Simulation summary

| compound | space group | system | method | remark | result | experimental value |
|---|---|---|---|---|---|---|
| As4SSe3I4 | Pm | on the lattice of Sb4SSe3I4 | PBE+D3(BJ) | - | mean distance to the closest neighbouring atom 2.601 Å; average distance from the As site to its first coordination shell 2.720 Å | - |
| AlB₃N₄ | Imm2 | under 3 GPa pressure | PBE+D3(BJ) | - | calculated minimum vertical band gap 2.578 eV | - |
| VNbN2 | Pmm2 | - | r2SCAN meta-GGA | - | calculated band gap E_g 0.00 eV | - |
| rutile MgF2 | P42/mnm | -2.4% biaxial strain in the (001) plane | DFT (PBEsol) | - | ε_⊥ (normal to the (001) plane) 1.675 % | - |
| Ba₂ZrTiO₆ | P4mm | starting from the monoclinic Cm structure | PBE+U | - | calculated minimum vertical band gap 2.678 eV | - |
| Hf₂ZrCN₂ | C2/m | ordered, space group Immm | DFT (PBEsol) | - | mean density of states in a window of roughly ±0.4 eV centred on E_F 0.259 states/eV per atom; relative energy vs. Imm2 ordering 0.983 meV/atom | - |
| CuAu-type In₀.₅Ga₀.₅As | - | - | DFT (PBE) | without LO-TO splitting | highest phonon wavenumber at q = 0 (without LO–TO splitting) 229 1/cm | - |
| Bi₂Te₃ | R3̄m | - | HSE06 hybrid DFT | - | calculated band gap E_g 0.56 eV | band gap = 0.15 eV (0 K) |
| In2S3 | R-3c | - | DFT (PBE) | - | average volume per atom 22.8 Å³/atom | volume = 21.83 Å³/atom (diffraction) |
| Al₂Pt | I4/mcm | - | MACE-MPA-0 (machine-learned potential) | - | ΔE_f -0.73 eV per atom | Al2Pt (Fm-3m): formation enthalpy = -252 kJ/mol, or -0.8706 eV/atom (quoted from the de Boer and Pretorius compilations) |
| In₄GaAl₃N₈ | Cm | -0.5% (001) biaxial strain | DFT (PBE) | - | maximum distance from Ga to its first-shell neighbors 2.121 Å; ε_⊥ (normal to the (001) plane) 0.386 % | - |
| Ba₂TiPbO₆ | Fm3̄m | - | DFT (PBEsol) | - | crystal density 7.383 g/cm3; mean distance to the closest neighbouring atom 2.175 Å; lattice parameter along the a axis 8.257 Å; average nearest-neighbor distance at the 6-coordinate Pb site 2.165 Å | - |
| fluorite-type CoSi₂ | Fm3̄m | under 3 GPa pressure | DFT-LDA | - | calculated band gap E_g 0.00 eV | - |
| ScTiO₃ | Pm3̄m | under 4 GPa pressure | DFT (PBEsol) | without LO-TO splitting | highest phonon wavenumber at q = 0 (without LO–TO splitting) 742 1/cm | - |
| pyrolusite (MnO₂) | - | - | LDA+U | - | magnetic moment 0.00 Bohr magnetons per atom | - |
| Na₃AlCSe | Ima2 | +2% (001) biaxial strain | DFT (PBEsol) | - | lattice parameter along the a axis 5.847 Å; lattice constant b 12.93 Å; unit-cell parameter c 6.479 Å; crystal density 2.534 g/cm3; mean distance to the closest neighbouring atom 2.437 Å; d_min(Se–first shell) 2.716 Å | - |
| TaCuCoAl | P4mm | - | DFT (PBEsol) | - | mean density of states in a window of roughly ±0.2 eV centred on E_F 0.624 states/eV per atom; modulus of rigidity (Hill average) 85.11 GPa; Hill-averaged Young's modulus 221.8 GPa; elastic stiffness constant C11 263.9 GPa; elastic stiffness constant C12 153.5 GPa; elastic stiffness constant C13 149.0 GPa | - |
| LiY₆Ag | P6̄m2 | - | DFT (PBE) | - | mean density of states in a window of roughly ±0.2 eV centred on E_F 1.584 states/eV per atom | - |
| monoclinic Ga₂S₃ | - | - | MACE-MPA-0+D3(BJ) (machine-learned potential) | - | average volume per atom 21.7 Å³/atom | volume = 21.34 Å³/atom (294 K, diffraction) |
| LuSbAs | C2 | +3% strain applied along the [010] axis | PET-OMat-S (machine-learned potential) | - | strain-induced change in total energy 8.415 meV/atom; uniaxial normal stress (compression negative) 3.580 GPa | - |
| ordered Sn₀.₅Si₀.₅O₂ | P6₃ | -3% (0001) biaxial strain, out-of-plane dimension fixed | DFT (PBE) | - | calculated minimum vertical band gap 3.109 eV | - |
| ordered Sn₀.₃₇₅Si₀.₁₂₅Ge₀.₅ | P3m1 | -1% (112̄0) biaxial strain | GFN1-xTB (tight binding) | - | average volume per atom 27.1 Å³/atom | - |
| YCo₄Si | P6̄m2 | - | DFT (PBE) | - | magnetic moment 0.66 Bohr magnetons per atom | YCo4Si (hexagonal CaCu5-type, P6/mmm): saturation moment per atom = 0.4483 μB (powder, 5 K, SQUID magnetisation) |
| Au2Cu | P-3m1 | - | AM05 | - | mean density of states in a window of roughly ±0.2 eV centred on E_F 0.284 states/eV per atom; average v_F 11.43 10⁵ m/s | - |
| PtNiO2 | R-3m | - | SevenNet-l3i5 (machine-learned potential) | not the ground state | average volume per atom 11.3 Å³/atom | - |
| TiNF | F4̄3m | - | PET-MAD-S 1.6 (machine-learned potential) | - | ΔE_f -2.06 eV per atom | - |
| SrTi2SnO6 | P4/mmm | at 3 GPa | r2SCAN meta-GGA | - | volume change -1.512 % | - |
| NiCu | Cmmm | - | PET-OMat-S (machine-learned potential) | - | ΔE_f 0.06 eV per atom | - |
| KLiBi₂O₆ | R3m | - | r2SCAN meta-GGA | - | crystal density 6.259 g/cm3; mean distance to the closest neighbouring atom 2.135 Å; lattice parameter along the a axis 5.829 Å; unit-cell parameter c 15.15 Å; average nearest-neighbor distance at the 3-coordinate Bi site 2.122 Å | - |
| Ti₃NbCo₈ | R3m | -3% (112̄0) biaxial strain | DFT (PBEsol) | - | lattice parameter along the a axis 4.580 Å; unit-cell parameter c 22.13 Å; crystal density 8.550 g/cm3; mean distance to the closest neighbouring atom 2.390 Å; d_min(Nb–first shell) 2.656 Å; maximum distance from Nb to its first-shell neighbors 2.880 Å | - |
| Cd₂HgZn₂S₅ | Cm | +0.5% strain applied along the [010] axis | DFT (PBE) | - | strain-induced change in total energy 0.086 meV/atom; uniaxial normal stress (compression negative) 0.297 GPa | - |
| SnZnSi2O6 | C2/c | +0.75% biaxial strain in the (100) plane | DFT (PBEsol) | doubtful | orientationally averaged effective hole mass (harmonic average) 4.150 m_0 | - |